Q: What does r2SCAN+rVV10 give for cobalt manganite (CoMn$_{2}$O$_{4}$) in No. 8?
A: The density is 5.30 g/cm³, the energy above competing phases is 28 meV/atom and the cohesive energy is 5.19 eV/atom.

Task: estimate the r2SCAN linear response, Monte Carlo result for Os$_{2}$SrO$_{6}$ in No. 162.
Answer: Néel temperature by linear response 365 K

Task: estimate the r2SCAN+rVV10 result for Al$_{2}$CuLiSe$_{4}$ in No. 7.
Answer: volume 22 Å³ per atom

Task: estimate the HSEsol result for NbLi$_{3}$S$_{4}$ in No. 217.
Answer: computed band gap 2.2 eV

Task: estimate the DFT-PBE result for Al$_{4}$TaTi$_{3}$ in No. 139.
Answer: shear modulus 73 GPa and Young's modulus 184 GPa

Q: What does DFT-PBE give for ScLuBr$_{3}$Cl$_{3}$ in No. 146?
A: The energy of formation is -2.0 eV per atom.

Q: What does r2SCAN+rVV10 give for Gd$_{8}$C$_{8}$Br$_{3}$ in No. 25?
A: The density is 7.05 g/cm³, the energy above competing phases is 40 meV/atom, the cohesive energy is 6.09 eV/atom and the states at Fermi level is 0.32 per eV per atom.

Task: estimate the DFT-r2SCAN result for CrSrHO$_{2}$ in No. 40.
Answer: largest atomic moment 2.04 μB, magnetisation 0.00 T and lead of parallel spins over the best other order -232 meV per magnetic atom

Task: estimate the r2SCAN+U+rVV10 result for CrAlF$_{5}$ in No. 71 (remark: the magnetic order is undecided).
Answer: largest atomic moment 3.11 μB, magnetisation 0.56 T and lead of parallel spins over the best other order 0.0 meV per magnetic atom

Task: estimate the DFT-PBE result for Zn$_{2}$Gd in No. 74.
Answer: density 7.73 g/cm³, energy above competing phases -35 meV/atom, cohesive energy 2.36 eV/atom and states at Fermi level 0.91 per eV per atom

Task: estimate the a study of an altermagnet's splitting in HSE06 (with r2SCAN's k-mesh correction) result for ordered NaFeTe0.5Se1.5 in C2, no. 5 (remark: from a coarse k-mesh).
Answer: mean altermagnetic splitting in HSE06 0.108 eV

Task: estimate the r2SCAN+rVV10 result for CsH in P6/mmm.
Answer: volume 33 Å³ per atom
In the lab, CsH (Fm-3m) shows a volume of 32.40 Å³/atom (diffraction).